NiFe (#12), under uniaxial strain of +1.6% in the [001] direction / DFT (PBE) / magnetic moment: 1.63 μ_B/atom; vs observed: unstrained NiFe (alloy, Fm-3m): saturation moment per atom = 1.64 μB (magnetic induction)
VSn2S3Se3 (P3m1) / DFT (PBE) / magnetic moment: 0.12 μ_B/atom
Hf₂NbTiO₈ (#25) / DFT (LDA) / magnetic moment: 0.04 μ_B/atom
Fe₂PtNi₉ (#123) / RPBE / magnetic moment: 0.95 μ_B/atom